Calculated properties

r2SCAN meta-GGA predicts that Zn₃InPTe₃ [R3m] has a crystal density of 5.41 g/cm³, an energy above the lowest-energy combination of other phases of 8 meV/atom and a cohesive energy of 2.64 eV/atom.
r2SCAN meta-GGA gives Al₂Se₃ (aluminum selenide) [R3̄c] a magnetic moment per atom of 0.00 μ_B/atom.
r2SCAN+rVV10 gives Pb₂HgSe₃ [R3m] a crystal density of 7.98 g/cm³, an energy above the lowest-energy combination of other phases of 42 meV/atom and a cohesive energy of 2.98 eV/atom.
r2SCAN meta-GGA predicts that AgGa₂Si₂As₅ [P2₁] has an E_f of -0.20 eV/atom.
r2SCAN meta-GGA gives the B2 CaPd(110) surface an E_surf of 0.78 J/m^2.
r2SCAN+rVV10 predicts that 3C-aluminum nitride has a bulk modulus B of 212 GPa. Experimentally, AlN (wurtzite, P63mc) has a bulk modulus of 208 GPa.
r2SCAN meta-GGA predicts that BeAl₂SiO₆ [P4₂/nmc] (temperature: 300) has a lattice thermal conductivity κ_L in the c direction at room temperature from the phonon BTE with the r2SCAN functional of 25.24 W/(m K).
r2SCAN+U gives TiGe₂O₆ [P4₂/mnm] an E_f of -2.35 eV/atom.
r2SCAN meta-GGA predicts that AcNb2O6 [P4/mmm] has a calculated bandgap energy of 0.00 eV.
HSE06 hybrid DFT predicts that FePt₂SbO₈ [P2] (remark: without scattering by spins) has a κ_L along a at room temperature (HSE06, BTE) of 33.17 W/(m K), a lattice thermal conductivity along the b axis at room temperature from the Boltzmann transport equation with HSE06 of 37.25 W/(m K), a component of the lattice thermal conductivity tensor along c at room temperature (DFT-HSE06, BTE) of 37.87 W/(m K), a direction-averaged LTC in the isotopically pure limit at room temperature (phonon BTE at the HSE06 level) of 36.41 W/(m K) and a κ_ph at room temperature along the most thermally conductive direction, from the BTE at the HSE06 level of 38.45 W/(m K).
DFT (PBEsol) gives Sc4Nb5C4N5 [P-3m1] an ω_log of 28.0 meV, an intrinsic London penetration depth of 68 nm, a ξ_0 (clean limit) of 39 nm, a relative spread of the superconducting gap Δ_k across the Fermi surface of 78 % and a twice the first moment of the Eliashberg function α²F(ω) of 1195 meV².
r2SCAN meta-GGA predicts that BaTlP [Pnma] has an E_f of -0.80 eV/atom.
r2SCAN+rVV10 gives NdOF (neodymium oxyfluoride) [Pnma] an E_f of -4.12 eV/atom. In the lab, NdOF (R-3m) shows a formation enthalpy of -1202 kJ/mol (powder, 298 K, oxide melt drop solution calorimetry).
r2SCAN meta-GGA predicts that the (111) surface of GaN [Pm-3n] has an E_surf of 1.34 J/m^2.
r2SCAN meta-GGA gives NaCl-type protactinium nitride a crystal density of 13.46 g/cm³, an energy above the lowest-energy combination of other phases of -160 meV/atom, a cohesive energy of 7.32 eV/atom and a DOS at the Fermi level of 0.55 per eV per atom.
r2SCAN+rVV10 predicts that BiInS₂ [P6₃/mmc] has a crystal density of 6.35 g/cm³, an energy above the lowest-energy combination of other phases of 30 meV/atom, a cohesive energy of 3.39 eV/atom and a DOS at the Fermi level of 0.13 per eV per atom.